Simulation summary

compound & symmetry & case & method & remark & top optical phonon [cm-1] & observed \\
\hline
CSi3O8 & C2/m & - & DFT-PBEsol & without LO-TO splitting & 975 & - \\
L12 TiAl3 & Pm-3m & - & DFT-PBEsol & without LO-TO splitting & 353 & - \\
magnesium orthotitanate & Fd$\bar{3}$m, No. 227 & on the lattice of Mg2SiO4 & PBEsol+D3(BJ) & without LO-TO splitting & 878 & unstrained Mg2TiO4 (alloy, Fd-3m): highest zone-centre phonon = 728 cm⁻¹ (Raman spectroscopy) \\
tolbachite (copper(II) chloride) & C2/m, No. 12 & - & r2SCAN+rVV10 & without LO-TO splitting & 304 & - \\
ordered MoS$_{1.5}$Te$_{0.5}$ & P3m1, No. 156 & +0.75% uniaxial strain along [0001] & PET-OMat-S+D3(BJ) (machine-learned potential) & without LO-TO splitting & 449 & - \\
beta-quartz silica & - & - & Tersoff (force field) & without LO-TO splitting & 1241 & SiO2 (rutile (stishovite), P42/mnm): highest zone-centre phonon = 967 cm⁻¹ (Raman scattering) \\
TaRuN$_{2}$ (tantalum ruthenium nitride) & P$\bar{6}$m2, No. 187 & - & PET-OMat-S (machine-learned potential) & without LO-TO splitting & 574 & - \\
Y2ScAlO6 & P-6m2 & - & DFT-r2SCAN & without LO-TO splitting & 848 & - \\
In$_{2}$GaAlSb$_{4}$ (indium gallium aluminum antimonide) & P3m1, No. 156 & - & SevenNet-0 (machine-learned potential) & without LO-TO splitting & 272 & - \\
intermetallic MnRuPd$_{2}$ & Pmmm, No. 47 & - & PET-OMat-S (machine-learned potential) & not the ground state; without LO-TO splitting & 206 & - \\
CdIn$_{2}$HfO$_{6}$ (cadmium indium hafnium oxide) & P$\bar{6}$m2, No. 187 & - & MACE-MPA-0 (machine-learned potential) & without LO-TO splitting & 606 & - \\
RbSrInP$_{2}$ (rubidium strontium indium phosphide) & P$\bar{4}$m2, No. 115 & - & PET-MAD-S 1.6 (machine-learned potential) & without LO-TO splitting & 281 & - \\
InSe & - & sheet & PET-OMAD-S+D3(BJ) (machine-learned potential) & without LO-TO splitting & 230 & - \\
KHgCl3 & Pm-3m & - & DFT-PBE & without LO-TO splitting & 214 & - \\
ordered Hg$_{0.5}$Zn$_{0.5}$Se & P3m1, No. 156 & on the lattice of HgZnS2 & DFT-PBEsol & without LO-TO splitting & 265 & - \\
YScInN$_{3}$ (yttrium scandium indium nitride) & Cm, No. 8 & - & PET-OMat-S (machine-learned potential) & without LO-TO splitting & 585 & - \\
Mn$_{2}$VNbO$_{6}$ (manganese vanadium niobium oxide) & R3, No. 146 & - & MACE-MPA-0 (machine-learned potential) & not the ground state; without LO-TO splitting & 706 & - \\
Cs2Ge2Cl3Br3 & Cm & - & DFT-PBE & without LO-TO splitting & 260 & - \\
ZrSSe & - & two-dimensional (2D) nanosheet & DFT-PBEsol & without LO-TO splitting & 320 & - \\
HfPtSi (hafnium platinum silicide) & F$\bar{4}$3m, No. 216 & - & DFT (LDA) & without LO-TO splitting & 271 & - \\
ordered Zr$_{0.5}$Ti$_{0.5}$O$_{2}$ & I$\bar{4}$m2, No. 119 & -2% biaxial strain in the (001) plane & DFT-PBEsol & without LO-TO splitting & 696 & unstrained Zr0.5Ti0.5O2 (zirconium titanate, Zr/Ti disordered, Pbcn): highest zone-centre phonon = 790 cm⁻¹ (powder, Raman spectroscopy) \\
indium monotelluride & - & two-dimensional (2D) nanosheet & PET-OMAD-S (machine-learned potential) & without LO-TO splitting & 200 & - \\
In2SeS & - & sheet & DFT-r2SCAN & without LO-TO splitting & 274 & - \\
ordered AlP$_{0.5}$As$_{0.5}$ & P3m1, No. 156 & -2% biaxial strain in the (0001) plane & DFT-r2SCAN & without LO-TO splitting & 480 & - \\
Ga$_{3}$InTeSe$_{3}$ & P3m1, No. 156 & +1.5% biaxial strain in the (0001) plane & PBE+D3(BJ) & without LO-TO splitting & 289 & - \\
In$_{2}$GaAlS$_{6}$ (indium gallium aluminum sulfide) & P$\bar{6}$m2, No. 187 & - & PET-OMAD-S (machine-learned potential) & without LO-TO splitting & 444 & - \\
4H-silicon carbide & - & +3.6% biaxial strain in the (0001) plane & DFT-PBE & without LO-TO splitting & 869 & unstrained SiC (3C (zinc blende), F-43m): highest zone-centre phonon = 797.5 cm⁻¹ (292 K, FTIR reflectance) \\
2H-WS2 & P63/mmc & - & r2SCAN+rVV10 & without LO-TO splitting & 441 & highest zone-centre phonon = 438.3 cm⁻¹ (powder, 300 K, infrared reflectance) \\
intermetallic TaW & Cmmm, No. 65 & -1.5% uniaxial strain along [100] & EAM (force field) & without LO-TO splitting & 200 & - \\
ZrMoCSn & Pmm2, No. 25 & - & PET-OMAD-S (machine-learned potential) & without LO-TO splitting & 665 & - \\
rutile hafnium oxide & - & - & DFT-r2SCAN & without LO-TO splitting & 801 & HfO2 (P21/c): highest zone-centre phonon = 773 cm⁻¹ (Raman scattering) \\
Ge$_{2}$CO$_{2}$ & I$\bar{4}$m2, No. 119 & +0.5% biaxial strain in the (001) plane & PBE+D3 & without LO-TO splitting & 757 & - \\